When EuB6 (Pm-3m) is calculated with B3LYP, the mean atomic volume is 10.5 Å³/atom. When EuB6 (Pm-3m) is measured, the volume is 10.51 Å³/atom (diffraction). We ran PBE0 on antifluorite Mg₂Sn and found that its theoretical E_g^dir is 2.62 eV. As measured, it has a smallest direct gap of 1.2 eV. When TaCl5 (C2/m) is calculated with r²SCANh, the formation energy per atom is -1.60 eV per atom. In the lab, it shows a formation enthalpy of -859 kJ/mol (monoclinic, 298 K). When wurtzite BeO (P6₃mc) is calculated with r²SCAN0, the electronic part of the relative permittivity (ε_el) is 2.85. In experiments on it, the electronic permittivity is 2.95 (square of refractive index). We ran revPBE+D3 on ceria (CeO₂) and found that its NAC-corrected ω_max at Γ is 522 cm⁻¹ and its Γ-point LO phonon wavenumber is 522 cm⁻¹. Experiment gives it a zone-centre LO phonon of 585 cm⁻¹ (fluorite). We ran OFR2 on half-Heusler HfCoSb (F-43m) and found that its formation energy per atom is -0.75 eV per atom. We ran B3LYP on Pb₄FeSb₆S₁₄ (P2₁/c) (remark: it relaxed far from the starting structure; in its own antiferromagnetic order) and found that its total magnetic moment per atom is 0.00 μB/atom. We ran DFT (PBE) on C40 TaSi2 (P6422) and found that its formation energy per atom is -0.48 eV per atom. Experiment gives it a formation enthalpy of -115.9 kJ/mol (298 K). We ran revPBE+D3 on rock salt SnTe (Fm3̄m) and found that its elastic tensor component C33 is 147 GPa, its elastic tensor component C44 is 15.4 GPa and its elastic tensor component C66 is 15.4 GPa. Measurements on SnTe (Fm-3m) find a C44 of 9.69 GPa (298 K). We ran DFT (PBEsol) on Fe₂Ge₃ (P4̄c2) and found that its formation energy per atom is -0.21 eV per atom. When CsTbCdSe3 (Cmcm) (on the r2SCAN+rVV10 structure) is calculated with mBJ (remark: 4f levels left out), the theoretical E_g^dir is 3.22 eV. When it is measured, the band gap is 2.6 eV (single crystal, (001) face). When Rh2Si (Pnma) is calculated with r²SCAN+rVV10, the m_spin(Rh) is 0.00 μ_B. When Cu₃Mg(OH)₆Cl₂ (P3̄m1) is calculated with rVV10, the mean atomic volume is 11.0 Å³/atom. As measured, it has a volume of 10.88 Å³/atom (293 K, diffraction). When Zn₃P₂S₈ (P4̄n2) is calculated with r²SCAN+D4, the theoretical VBM–CBM gap is 2.68 eV. Experimentally, it has a band gap of 3.12 eV (optical). When skutterudite RhAs₃ is calculated with r²SCAN+D3, the isotropic modulus of rigidity is 86.0 GPa, the effective isotropic Young modulus Y is 212 GPa, the Poisson's ratio (polycrystalline average) is 0.235, the elastic tensor component C11 is 258 GPa, the elastic tensor component C12 is 71.5 GPa and the elastic tensor component C13 is 71.5 GPa. When c-Zr₃N₄ (I4̄3d) is calculated with vdW-DF-cx, the theoretical E_g^dir is 0.77 eV. In experiments on it, the band gap is 1.6 eV (cubic (c-Zr3N4)).